Formula, Symmetry, System, experimental value, Functional, Remark, Result
GeSiO4, Cmmm, at 8 GPa, -, HSE06@PBE, -, theoretical band-gap energy 5.07 eV
rhombohedral indium sulfide (In2S3), "R-3m, #166", +2% uniaxial strain parallel to [1-100], "unstrained In2S3 (I41/amd): band gap 2.12 eV (powder, optical characterisation)", DFT-LDA, -, theoretical band-gap energy 0.25 eV
HgZn2S2Se, P3m1, -, -, hybrid DFT (HSE06), -, theoretical minimum direct band gap 1.671 eV
α-quartz SiO2, P3121, -1.5% biaxial strain in the (0001) plane, "unstrained SiO2 (P42/mnm): optical gap 8.75 eV (single crystal, 290 K, optical absorption threshold)", hybrid DFT (HSE06), -, theoretical minimum direct band gap 7.785 eV
BaFeO3, Pm-3m, -, -, WC, -, density of states within about 0.2 eV of the Fermi energy 0.225 states/eV per atom; degree of spin polarisation around EF -25.54 %; highest spin moment of any atom 2.798 μ_B
trigonal C2SiSn3, "P3m1, #156", at 3 GPa, -, DFT (PBE), -, density of states within about 0.2 eV of the Fermi energy 0.334 states/eV per atom
cubic hafnium niobium selenide (Hf3NbSe8), "Pm-3m, #221", at 4.5 GPa, -, DFT (PBEsol), -, mean atomic volume 21.3 Å3/atom
trigonal lead tin carbide (PbSn2C3), "P3m1, #156", -1% uniaxial strain parallel to [0001], -, DFT (PBEsol), doubtful: the gap is so narrow that the bands may be crossed or inverted, theoretical band-gap energy 0.11 eV
cubic ClKO4, "F-43m, #216", -, ClKO4 (Pnma): band gap 6.0 eV (approximate value), DFT (PBE), -, theoretical band-gap energy 5.14 eV
W7Mo, P-4m2, "+2% uniaxial strain along [110], other dimensions held", -, DFT (PBEsol), doubtful, density of states within about 0.2 eV of the Fermi energy 0.394 states/eV per atom
gallium nitride (GaN), -, -, "hole mass 0.8 m_e (wurtzite, approximate)", PBE+D3(BJ), -, directionally averaged hole effective mass (harmonic mean) 0.433 mₑ
orthorhombic tantalum niobium tungsten sulfide (TaNbW2S8), "Pmm2, #25", (010) plane strained biaxially by +4.5%, -, r2SCAN+rVV10, doubtful, density of states within about 0.4 eV of the Fermi energy 0.369 states/eV per atom